First-principles data

formula; space group; system; functional; remark; result; experimental value
Ta16AgAu; C2/m; -; DFT-r2SCAN; -; "density 16.48 g/cm³; mean distance to the nearest neighbour 2.836 Å; lattice constant a 10.28 Å; lattice constant b 9.683 Å; lattice constant c 6.875 Å; β of the conventional cell 109.6 °"; -
tetragonal Pd₅HgAs; No. 123; -; HISS; -; density of states within about 0.4 eV of the Fermi level 0.259 states/eV per atom; -
Sc5BiTe4; Immm; -; SevenNet-l3i5 (machine-learned potential); -; volume 25.8 Å³/atom; -
DyCuOSe; P4/nmm; (101) surface, 3.5 Å film; DFT-PBEsol; "not the ground state; doubtful"; density of states within about 0.2 eV of the Fermi level 1.733 states/eV per atom; -
orthorhombic Ti₅MnIr₆; No. 71; neutral Mn_Ir center (13-fold site), 24-atom cell; DFT-HSE06; -; "density of states within about 0.4 eV of the Fermi level 0.342 states/eV per atom; spin polarisation near the Fermi level -0.72 %; net spin moment of the cell 6.298 μB; largest spin moment on one atom 4.031 μB"; -
orthorhombic SnS; No. 38; Al_Sn center (4-fold site), 4.17% Al; DFT-r2SCAN; -; density of states within about 0.4 eV of the Fermi level 0.115 states/eV per atom; -
rhombohedral Ba₂NCl; No. 166; O_Cl center, 25% O; r2SCAN+D3(BJ)-ATM; -; "net spin moment of the cell 1 μB; largest spin moment on one atom 0.796 μB"; -
(101̄0)-oriented NiAs-type AlP surface; -; 12.4 Å film; DFT-PBEsol; -; surface energy 1.21 J/m2; -
monoclinic NbPd₅; No. 12; -; DFT-r2SCAN; -; density of states within about 0.4 eV of the Fermi level 0.745 states/eV per atom; -
Co3Si; Pmmn; (100) surface, 7.9 Å film; DFT-PBEsol; -; net magnetic moment 0.86 μB/atom; -
rhombohedral CaZnSbH; No. 160; Sn_Sb center, 1 in 8; PET-OMat-S (machine-learned potential); -; substitution energy 1.04 eV; -
Fr2MgF4; I4/mmm; -; DFT-PBEsol; without LO-TO splitting; highest zone-center phonon frequency 463 cm-1; -
Sn2Pt3SSe9; P3m1; neutral Se-on-Pt antisite (site 1 of 3), 45-atom cell, from the pure elements; MACE-MPA-0+D3(BJ) (machine-learned potential); -; formation energy 1.53 eV; -
NbSi4C5; I-4m2; -; BLYP; -; density of states within about 0.4 eV of the Fermi level 0.299 states/eV per atom; -
(010)-oriented orthorhombic Mg₂Rh₃In surface; No. 65; 13.2 Å film; HSEsol; -; work function 4.40 eV; -
(010)-oriented monoclinic Sr₂CdTeO₆ surface; No. 12; 8.6 Å film; DFT-PBEsol; -; electron affinity 4.78 eV; -
orthorhombic Cs₂LiPO₄; No. 36; neutral V_Cs center (7-fold site), 32-atom cell, from the pure elements; PBEsol+D3(BJ); doubtful: it includes the strain energy of another functional's geometry; formation energy 5.21 eV; -
(010)-oriented monoclinic SnTaNbO₆ surface; No. 8; 7.7 Å film; WC; -; electron affinity 3.53 eV; -
rhombohedral Ag₂TeCl₆; No. 148; two-dimensional crystal, 2 layers; PBEsol+D3(BJ); -; electron affinity 4.69 eV; -
(110)-oriented tetragonal Pd₅Au₄Bi surface; No. 123; 7.1 Å film; r2SCAN+SOC; doubtful: the cells may differ in a second way, such as a distortion that only some of them made, so their differences needn't come from the stated change; work function 4.99 eV; -
rhombohedral ScGe₂BiTe₅; No. 160; Al_Ge center (site 1 of 2), 12.5% Al; DFT-r2SCAN; -; density of states within about 0.4 eV of the Fermi level 0.345 states/eV per atom; -
trigonal HfZrCN; No. 156; P_C center (site 1 of 3), 8.33% P; DFT-r2SCAN; -; density of states within about 0.4 eV of the Fermi level 0.246 states/eV per atom; -
monoclinic HfTiMo₂N₂; No. 6; -; DFT-HSE06; -; density of states within about 0.4 eV of the Fermi level 0.344 states/eV per atom; -
MgTa2O6; P42/mnm; Sc substituting for Ta, 1 in 8; DFT-r2SCAN; doubtful: the moment doesn't fit the electron count, so bands are partly filled on this k-mesh; "net spin moment of the cell 0.892 μB; largest spin moment on one atom 0.257 μB"; -
(100)-oriented orthorhombic UVC₂ surface; No. 62; 11.0 Å film; CHGNet 0.3.0 (machine-learned potential); -; surface energy 2.40 J/m2; -
YScAgCu; P4mm; (110) surface, 11.9 Å film; DFT (LDA); -; density of states within about 0.2 eV of the Fermi level 0.842 states/eV per atom; -
trigonal PdF₃; No. 150; -; DFT-PBEsol; -; volume 15.0 Å³/atom; volume 13.03 Å³/atom (diffraction)
(0001)-oriented hexagonal TaZn₃ surface; No. 194; 15.5 Å film; DFT-r2SCAN; -; surface energy 1.93 J/m2; -
monoclinic Sb₂SeTe₂; No. 10; two-dimensional crystal, 2 layers; r2SCAN+D3(BJ); -; ionization energy 5.03 eV; -
(100)-oriented tetragonal BaNi₂Ga₂ surface; No. 139; 10.4 Å film; DFT-HSE06; -; work function 3.16 eV; -
tetragonal SnGe₃; No. 122; In_Sn center, 1 in 8; r2SCAN+SOC; doubtful: it includes the strain energy of another functional's geometry; substitution energy 0.25 eV; -
half-Heusler TiPtGe; -; Ir_Ti center, 1 in 8; DFT-r2SCAN; -; "net spin moment of the cell 1.001 μB; largest spin moment on one atom 0.462 μB"; -